Simulation summary

Sn₃Co₂RuSc₃(10-10) slab (P-62m), film thickness 12.8 Å
functional: vdW-DF2
D(E) averaged from about 0.2 eV below to about 0.2 eV above E_F: 0.685 states/eV per atom
degree of spin polarisation around E_F: 0.05 %
maximum local spin moment: 0.298 μ_B

TiZr₂HfO₈ (C222)
functional: DFT-LDA
theoretical bandgap energy: 3.01 eV

YNi2CuGa4 (R-3m), (10-10) surface, 5.8 Å film
functional: DFT (PBEsol)
remark: doubtful: the cells may differ in a second way, such as a distortion that only some of them made, so their differences needn't come from the stated change
work function φ: 4.15 eV

Al₅Rh₂ (P6₃/mmc)
functional: HSE06 hybrid DFT
D(E) averaged from about 0.4 eV below to about 0.4 eV above E_F: 0.114 states/eV per atom

Ga₆PAs₅ (P-4m2), neutral missing gallium atom (V_Ga) (site 2 of 3), 24-atom cell, μ_i = μ_i(pure element)
functional: PET-MAD-S 1.6 (machine-learned potential)
defect formation enthalpy ΔH_f: 3.67 eV

MgScCu2Ga2 (P-3m1), neutral Ga-on-Sc antisite, 36-atom cell
functional: r2SCAN meta-GGA
mean radial shift ⟨Δr⟩ of the defect's first neighbours (negative if inward): -0.039 Å
greatest distance moved by any host atom: 0.185 Å

MnC₄N₆ (P4₂/mnm), boron dopant on a carbon site (B_C), 6.25% B substitution
functional: PBEsol+DMFT
remark: not the ground state
highest long-lived on-site d-electron moment in the paramagnetic (PM) phase: 4.788 μ_B
largest instantaneous d-shell magnetic moment: 4.809 μ_B

GaKPo₂ (I4/mcm)
functional: DFT (PBEsol)
V/N: 33.2 Å³ per atom

Ti2Sn3Se10 (P-1), Sb substituting for Sn (site 2 of 2), 1 in 6
functional: HSE06+D3(BJ)
D(E) averaged from about 0.4 eV below to about 0.4 eV above E_F: 0.252 states/eV per atom

ordered Ba₀.₅Sr₀.₅Mg₂ (F-43m), neutral missing barium atom (V_Ba), simulation box of 24 atoms
functional: DFT (PBEsol)
D(E) averaged from about 0.4 eV below to about 0.4 eV above E_F: 0.834 states/eV per atom

ordered ScTe₀.₅S₀.₅(11-20) slab (P6₃/mmc), film thickness 5.7 Å
functional: r2SCAN+SOC
D(E) averaged from about 0.4 eV below to about 0.4 eV above E_F: 0.503 states/eV per atom

SnCdPb₂S₄ (Pmm2), neutral tin on the lead site (Sn_Pb) (site 1 of 2), 32-atom cell, μ_i = μ_i(pure element)
functional: r2SCAN+rVV10+SOC
remark: doubtful: it includes the strain energy of another functional's geometry
defect formation enthalpy ΔH_f: 0.24 eV

Ag3PS4 (Pmn21), Cr substituting for Ag (site 1 of 2), 1 in 12
functional: DD-PBE0
theoretical largest energy gap near the Fermi level: 1.417 eV
theoretical HOMO-LUMO gap: 1.417 eV
net μ_spin per cell: 5 μ_B
maximum local spin moment: 4.025 μ_B
experiment: undoped Ag3PS4 (Pmn21): optical gap 2.43 eV (at room temperature, by diffuse reflectance)

Bi₃SnAu₃ (R-3)
functional: DFT (PBEsol)
ΔH_f: -0.02 eV per atom

Sc2AsSb (P4/mmm), Se substituting for As, 1 in 8
functional: r2SCAN+rVV10
substitutional energy: -1.07 eV

GeBi₄Se₇ (P-3m1), zinc dopant on a bismuth site (Zn_Bi) (site 2 of 2), sublattice concentration 1/12
functional: r2SCAN+rVV10
cell length a: 4.089 Å
c-axis lattice parameter: 22.66 Å
average of the 6 shortest interatomic distances from the doping site: 3.058 Å
relative change in mean atomic volume: -2.091 %